First-principles data

| formula | space group | system | functional | result | experiment |
|---|---|---|---|---|---|
| monoclinic ordered Sn0.5625Si0.4375 | Cm | gallium substitutional on tin (site 4 of 7), dopant: Ga, 11.1% | DFT (r2SCAN) | unit cell dimension a 8.502 Å; lattice parameter b 8.513 Å; unit-cell parameter c 12.05 Å; mean dopant-site bond length (CN = 4) 2.480 Å; lattice volume change on a per-atom basis -2.808 % | - |
| CuTe | - | As substituting for Te in a sheet, 1 in 16 | DFT (r2SCAN) | unit cell dimension a 3.237 Å; lattice parameter b 3.962 Å; z_max − z_min of the atomic positions 3.909 Å; mean dopant-site bond length (CN = 4) 2.489 Å; areal strain based on area per atom -1.324 % | - |
| triclinic BiSb3Se4Te2 | P1 | - | PBE+D3(BJ) | unit cell dimension a 4.135 Å; lattice parameter b 7.173 Å; unit-cell parameter c 9.932 Å | - |
| HfMo2 | Fd-3m | - | DFT (r2SCAN) | unit cell dimension a 7.549 Å | a = 7.562 Å (MgCu2 type) |
| rhombohedral ordered Ge0.125Si0.875 | R3 | antimony substitutional on germanium, sublattice concentration 1/4 | DFT (r2SCAN) | unit cell dimension a 9.504 Å; unit-cell parameter c 5.784 Å; mean dopant-site bond length (CN = 4) 2.608 Å; lattice volume change on a per-atom basis 1.276 % | - |
| trigonal TaC | P3m1 | - | DFT (PBE) | unit cell dimension a 3.460 Å; unit-cell parameter c 13.58 Å | - |
| rhombohedral HfLi8O6 | R-3 | nitrogen substitutional on oxygen, dopant: N, 16.7% | DFT (PBEsol) | unit cell dimension a 5.497 Å; unit-cell parameter c 15.48 Å; mean dopant-site bond length (CN = 7) 2.108 Å; lattice volume change on a per-atom basis 2.896 % | - |
| trigonal SnZrSSe3 | P3m1 | - | r2SCAN+D3(BJ) | unit cell dimension a 3.775 Å; unit-cell parameter c 12.26 Å | - |
| 2H-WSSe | - | chlorine substitutional on sulfur, sublattice concentration 1/8 | r2SCAN+D3(BJ) | unit cell dimension a 3.232 Å; unit-cell parameter c 12.72 Å; mean dopant-site bond length (CN = 3) 2.525 Å; lattice volume change on a per-atom basis 0.083 % | - |
| Cd2TeSe | P-4m2 | In substituting for Cd, 1 in 16 | DFT (r2SCAN) | unit cell dimension a 4.513 Å; unit-cell parameter c 6.336 Å; mean dopant-site bond length (CN = 4) 2.819 Å; lattice volume change on a per-atom basis 0.999 % | - |
| monoclinic Ti5HfN6 | P2/m | tungsten substitutional on titanium (site 3 of 3), dopant: W, 20% | DFT (PBEsol) | unit cell dimension a 5.243 Å; lattice parameter b 3.024 Å; unit-cell parameter c 7.414 Å; mean dopant-site bond length (CN = 6) 2.145 Å; lattice volume change on a per-atom basis 1.171 % | - |
| monoclinic ScLaSi2O7 | C2 | nitrogen substitutional on oxygen (site 3 of 4), dopant: N, 14.3% | DFT (r2SCAN) | unit cell dimension a 6.934 Å; lattice parameter b 8.985 Å; unit-cell parameter c 4.707 Å; mean shortest interatomic distance from the doping site 1.710 Å; lattice volume change on a per-atom basis 2.842 % | - |
| tetragonal ReNCl4 | I4 | - | rev-vdW-DF2 | unit cell dimension a 8.209 Å; unit-cell parameter c 3.991 Å | a = 8.267, c = 4.051 Å (crystal structure determination) |
| monoclinic ordered Ge0.25Si0.75O2 | C2/m | - | DFT (PBEsol) | unit cell dimension a 8.487 Å; lattice parameter b 5.474 Å; unit-cell parameter c 4.255 Å | - |
| monoclinic MoNbGe2Si2 | Pm | indium substitutional on germanium (next to 1 Ge, 4 Mo, 1 Nb and 4 Si), dopant: In, 12.5% | DFT (PBE) | unit cell dimension a 6.389 Å; lattice parameter b 3.430 Å; unit-cell parameter c 8.797 Å; mean dopant-site bond length (CN = 10) 2.861 Å; lattice volume change on a per-atom basis 1.976 % | - |
| rhombohedral Sb2Te3 | R-3m | bismuth substitutional on tellurium (3-fold site), doped with 16.7% bismuth and biaxially strained by +3% in the (0001) plane | PBE+D3(BJ) | unit cell dimension a 4.402 Å; unit-cell parameter c 28.43 Å; mean dopant-site bond length (CN = 3) 3.019 Å; lattice volume change on a per-atom basis -1.613 % | - |
| MnP-type PdSi | - | - | DFT (PBEsol) | unit cell dimension a 5.545 Å; lattice parameter b 3.452 Å; unit-cell parameter c 6.077 Å; density 7.680 g/cm3; nearest-neighbor distance averaged over all atoms 2.430 Å; minimum distance between any two atoms 2.430 Å | a = 5.617, b = 3.391, c = 6.153 Å (diffraction, on the paper's own axes), density = 7.69 g/cm³ |
| tetragonal CdZnLi2P2 | P-4m2 | lead substitutional on lithium (4-fold site), dopant: Pb, 12.5% | DFT (PBE) | unit cell dimension a 4.323 Å; unit-cell parameter c 6.138 Å; mean dopant-site bond length (CN = 4) 2.722 Å; lattice volume change on a per-atom basis 9.320 % | - |
| monoclinic ordered AlAs0.5Sb0.5 | Cm | - | DFT (PBE) | unit cell dimension a 14.00 Å; lattice parameter b 4.232 Å; unit-cell parameter c 7.329 Å; density 3.894 g/cm3; nearest-neighbor distance averaged over all atoms 2.539 Å; cell angle beta (conventional cell) 100.1 degrees | - |
| monoclinic SnPbS2 | C2/m | - | DFT (PBEsol) | unit cell dimension a 13.02 Å; lattice parameter b 5.824 Å; unit-cell parameter c 8.254 Å; density 6.547 g/cm3; nearest-neighbor distance averaged over all atoms 2.883 Å; cell angle beta (conventional cell) 108.5 degrees | SnPbS2 (teallite, Pnma): density = 6.501 g/cm³ |
| hexagonal MoTiN2 | P-6m2 | - | DFT (PBEsol) | unit cell dimension a 2.838 Å; unit-cell parameter c 5.524 Å | - |
| trigonal ZrVCN | P3m1 | - | DFT (PBE) | unit cell dimension a 3.002 Å; unit-cell parameter c 5.596 Å | - |
| monoclinic HfSSe | P2/m | niobium substitutional on hafnium (next to 4 S and 2 Se), biaxial strain: -3%, strain plane: (100) ({0001} in the hexagonal basis), doping level: 1 in 8 | PBE+D3(BJ) | unit cell dimension a 5.995 Å; lattice parameter b 3.548 Å; unit-cell parameter c 6.130 Å; mean dopant-site bond length (CN = 6) 2.516 Å; lattice volume change on a per-atom basis -0.411 % | - |
| monoclinic Ta3Hf2C5 | C2/m | sulfur substitutional on carbon (next to 6 Hf), sublattice concentration 1/15 | DFT (PBEsol) | unit cell dimension a 5.562 Å; lattice parameter b 3.210 Å; unit-cell parameter c 13.23 Å; mean dopant-site bond length (CN = 6) 2.454 Å; lattice volume change on a per-atom basis 2.419 % | - |
| tetragonal AgI | I4/mmm | selenium substitutional on iodine, doped at 1 in 16, biaxially strained by -0.8% in the (001) plane | DFT (PBEsol) | unit cell dimension a 4.198 Å; unit-cell parameter c 5.960 Å; mean dopant-site bond length (CN = 6) 2.729 Å; lattice volume change on a per-atom basis -1.124 % | - |
| orthorhombic ordered ThSi0.5Ge0.5 | Pmc21 | - | DFT (r2SCAN) | unit cell dimension a 4.275 Å; lattice parameter b 5.944 Å; unit-cell parameter c 7.917 Å; density 9.324 g/cm3; nearest-neighbor distance averaged over all atoms 2.937 Å; minimum distance between any two atoms 2.813 Å | - |
| tetragonal Cu5Au2Pd | P4/mmm | mercury substitutional on gold (next to 12 Cu), dopant: Hg, 12.5% | DFT (PBE) | unit cell dimension a 3.917 Å; unit-cell parameter c 7.324 Å; mean dopant-site bond length (CN = 12) 2.725 Å; lattice volume change on a per-atom basis 0.658 % | - |
| t-Te | - | - | DFT (PBEsol) | unit cell dimension a 4.301 Å; unit-cell parameter c 5.960 Å; density 6.658 g/cm3; nearest-neighbor distance averaged over all atoms 2.918 Å; minimum distance between any two atoms 2.918 Å | a = 4.45, c = 5.93 Å (α), density = 6.25 g/cm³ (metallic, 293 K) |
| trigonal Cu2CaSrSb2 | P-3m1 | - | DFT (PBE) | unit cell dimension a 4.512 Å; unit-cell parameter c 8.558 Å | - |
| SiSSe | - | iodine substitutional on selenium in a sheet, sublattice concentration 1/12 | DFT (PBE) | unit cell dimension a 3.421 Å; z_max − z_min of the atomic positions 3.353 Å; mean dopant-site bond length (CN = 3) 2.933 Å; areal strain based on area per atom 0.929 % | - |
| TaMoS3Te | P3m1 | In substituting for Ta, 1 in 4 | PBE+D3(BJ) | unit cell dimension a 3.353 Å; unit-cell parameter c 12.33 Å; mean dopant-site bond length (CN = 6) 2.600 Å; lattice volume change on a per-atom basis 2.539 % | - |
| ScAlN2 | P3m1 | O substituting for N (next to 3 Al and 1 Sc), 1 in 18 | DFT (PBEsol) | unit cell dimension a 3.313 Å; unit-cell parameter c 5.188 Å; mean dopant-site bond length (CN = 4) 2.090 Å; lattice volume change on a per-atom basis 0.526 % | - |